DFT results

- CsFeOsSc<sub>4</sub>Te<sub>2</sub> (P4/mmm, No. 123): DFT-r2SCAN theoretical VBM–CBM gap 0.1 eV
- AuKLa<sub>2</sub>O<sub>4</sub> (P-3m1, No. 164): DFT-HSE06 theoretical VBM–CBM gap 4.0 eV
- GaTe<sub>2</sub>Tl (C2, No. 5): DFT-HSE06 theoretical VBM–CBM gap 1.5 eV; vs observed: GaTe2Tl (I4/mcm): band gap = 1.2 eV (indirect)
- LaO<sub>3</sub>Rh (Pnma, No. 62): DD-r2SCANH with spin-orbit coupling theoretical VBM–CBM gap 1.7 eV; vs observed: band gap = 1.35 eV
- Ac<sub>3</sub>AlSe<sub>6</sub> (Cmc2<sub>1</sub>, No. 36): DFT-HSE06 theoretical VBM–CBM gap 2.9 eV
- monoclinic Cu<sub>2</sub>S<sub>3</sub>Si: DFT-HSE06 theoretical VBM–CBM gap 2.5 eV; vs observed: band gap = 2.56 eV (powder)
- AgAlP<sub>2</sub>S<sub>6</sub> (C2, No. 5): r2SCAN+rVV10 theoretical VBM–CBM gap 2.2 eV
- Co<sub>11</sub>CuFO<sub>11</sub> (C2/m, No. 12): r2SCAN+U theoretical VBM–CBM gap 0.6 eV
- N<sub>40</sub>Y<sub>17</sub>Zr<sub>20</sub> (R-3m, No. 166): DFT-r2SCAN theoretical VBM–CBM gap 0.0 eV
- Re24CuB32 (P-3m1), no spin: DFT-r2SCAN theoretical VBM–CBM gap 0.0 eV
- MgSe<sub>2</sub>Zn (Pna2<sub>1</sub>, No. 33): DFT-HSE06 theoretical VBM–CBM gap 3.1 eV
- Ca<sub>4</sub>Hf<sub>3</sub>O<sub>10</sub> (Pbca, No. 61): DFT-HSE06 theoretical VBM–CBM gap 6.2 eV